DFT results

* Mo₃WNb (Cmcm, #63): PET-OMat-S (machine-learned potential) transverse sound velocity v_t of the polycrystalline aggregate 3.044 km s⁻¹, Debye temperature (elastic) 399.8 K
* Bi₂Te₂Se (P2₁/m, #11): GGA-PBEsol calculated band gap 0.28 eV [experiment: Bi2Te2Se (kawazulite, rhombohedral tetradymite-type, R-3m): band gap 0.3 eV (single crystal, 295 K, infrared reflectance with Kramers-Kronig analysis)]
* Cu₂Ni₃W (P4/mmm, #123): GGA-PBEsol bulk resistivity × MFP, basal plane 8.269 10⁻¹⁶ Ω m², ρ_0 × λ (∥ c) 9.678 10⁻¹⁶ Ω m², Poisson's ratio (Hill) 0.330, longitudinal sound speed in the polycrystalline material 5.336 km s⁻¹, transverse sound velocity v_t of the polycrystalline aggregate 2.689 km s⁻¹, Debye temperature (elastic) 397.0 K
* Y2ZnAl (Amm2): HSE06 hybrid DFT (remark: without LO-TO splitting) highest optical phonon frequency at Γ 273 1/cm
* Al₂CdSeTe₃ (P1, #1), -1.5% uniaxial strain along [010]: GGA-PBEsol (remark: without LO-TO splitting) highest optical phonon frequency at Γ 345 1/cm
* Bi₃Sr₆I₂Br (C2/m, #12): GGA-PBEsol longitudinal sound speed in the polycrystalline material 2.747 km s⁻¹, transverse sound velocity v_t of the polycrystalline aggregate 1.568 km s⁻¹, Debye temperature (elastic) 153.7 K
* zincblende magnesium selenide, +1.6% biaxial strain in the (001) plane, other dimensions held: vdW-DF-C09 ΔE vs. the undeformed cell 4.345 meV/atom, mean in-plane stress σ_∥ (positive = tensile) 1.552 GPa
* Be₂Si₂P₃As (C2, #5): GGA-PBEsol (remark: doubtful) relative permittivity ε_r (electronic contribution, averaged over directions) 10.07, long-wavelength index of refraction (isotropic average) 3.173
* CuMoHf₂ (P4/mmm, #123): PET-MAD-S 1.6 (machine-learned potential) compression modulus 125 GPa
* NiSc₃ (Immm, #71): PET-OMat-S (machine-learned potential) mean atomic volume 20.1 Å3/atom
* K₂SeO₃ (P3̄m1, #164): OFR2 E_f -1.49 eV/atom [experiment: K2SeO3 (phase not stated): formation enthalpy -979.5 kJ/mol (298 K)]
* NaSbSe₂ (R3m, #160): WC calculated band gap 0.34 eV [experiment: NaSbSe2 (Fm-3m): band gap 1.3 eV (298 K, approximate)]
* AlNaSbH (P6₃mc, #186): HSE06 hybrid DFT mean atomic volume 22.4 Å3/atom
* Zn3S2Te (I-4m2): Stillinger-Weber (force field) lowest optical phonon frequency at Γ (imaginary shown as negative) 90.07 1/cm
* CdBa₂O₃ (C2/c, #15): r2SCAN meta-GGA (remark: without LO-TO splitting) highest optical phonon frequency at Γ 567 1/cm
* shirokshinite (Mg₂NaKSi₄O₁₀F₂): SevenNet-l3i5 (machine-learned potential) E_f -2.84 eV/atom
* Ge2TeS2Se (Cm): rVV10 mean atomic volume 29.8 Å3/atom
* Al4Se3S3 (P1): PET-OMAD-S+D3(BJ) (machine-learned potential) transverse sound velocity v_t of the polycrystalline aggregate 2.780 km s⁻¹, Debye temperature (elastic) 328.9 K
* Al₃InP₃Sb (Amm2, #38): GFN1-xTB (tight binding) (remark: without LO-TO splitting) highest optical phonon frequency at Γ 386 1/cm
* HgNa₂Se₂ (I4/mmm, #139), -1.6% biaxial strain in the (001) plane: r2SCAN meta-GGA calculated band gap 1.38 eV
* Y2LaGaN (P4/mmm): OFR2 mean atomic volume 22.4 Å3/atom
* GaAgSSe (I2₁2₁2₁, #24): WC (remark: without LO-TO splitting) highest optical phonon frequency at Γ 334 1/cm
* Al₃Cd₂Sr (P6/mmm, #191): GGA-PBEsol mean density of states in a window of roughly ±0.2 eV centred on E_F 0.438 states/eV per atom, polycrystalline shear modulus in the Voigt-Reuss-Hill approximation 23.48 GPa, aggregate Young's modulus Y (VRH) 61.73 GPa, C11 86.32 GPa, C12 30.19 GPa, C13 42.64 GPa
* Mg2Co3Ga (R-3m), +1% biaxial strain in the (0001) plane: r2SCAN meta-GGA lowest optical phonon frequency at Γ (imaginary shown as negative) 143.6 1/cm
* NiAgBi4 (P4/mmm): r2SCAN meta-GGA lowest optical phonon frequency at Γ (imaginary shown as negative) 39.53 1/cm
* GaBP₂ (R3m, #160): GGA-PBEsol effective mass of electrons 0.31 mₑ
* c-zirconium(IV) nitride, +1% biaxial strain in the (001) plane: WC calculated band gap 0.55 eV [experiment: unstrained Zr3N4 (cubic Th3P4 type, I-43d): band gap 1.6 eV (direct; spectroscopy combined with theory, soft X-ray spectroscopy)]
* arsenic triselenide (P3̄m1, #164), at 2 GPa: r2SCAN+D3(BJ) calculated E_g^dir 0.529 eV [experiment: As2Se3 (phase not stated) at ambient pressure: smallest direct gap 2.0 eV (single crystal, 300 K, optical absorption)]
* GaNi₂Zn (Fm3̄m, #225): r2SCAN meta-GGA lowest optical phonon frequency at Γ (imaginary shown as negative) 170.1 1/cm
* Al₃InAs₄ (P4̄3m, #215), +1.6% uniaxial strain along [001], other dimensions held: optB88-vdW calculated E_g^dir 1.352 eV
* Ba₃Si₅ (P6̄2m, #189): r2SCAN meta-GGA mean atomic volume 28.7 Å3/atom
* Ga₃Rh₆ZrHf₂ (Immm, #71): PET-MAD-S 1.6 (machine-learned potential) mean atomic volume 15.5 Å3/atom